Q: What does DFT-r2SCAN give for Ti$_{4}$C$_{2}$SnP in P$\bar{6}$m2?
A: The volume per atom is 13.7 Å³/atom.

Q: What does DFT-r2SCAN give for RhIn6 in P4/mmm?
A: The volume per atom is 23.9 Å³/atom.

Q: What does r²SCAN+SOC give for Pb$_{2}$CuAs$_{3}$ in Cc?
A: The volume per atom is 27.3 Å³/atom.

Q: What does DFT-PBEsol give for SnGa$_{2}$ZnN$_{4}$ in Pmm2?
A: The volume per atom is 12.4 Å³/atom.

Task: estimate the DFT-r2SCAN result for SiGe$_{7}$ in P$\bar{4}$m2 (at 8 GPa).
Answer: volume per atom 20.6 Å³/atom

Task: estimate the DFT (LDA) result for Zn$_{2}$HgTe$_{3}$ in C2.
Answer: volume per atom 26.0 Å³/atom

Q: What does rev-vdW-DF2 give for AlB2-type tantalum diboride?
A: The volume per atom is 9.1 Å³/atom.
As measured, it has a volume of 8.98 Å³/atom (diffraction).

Q: What does HISS give for In$_{3}$AlMg$_{2}$Y$_{6}$ in I4mm?
A: The volume per atom is 26.1 Å³/atom.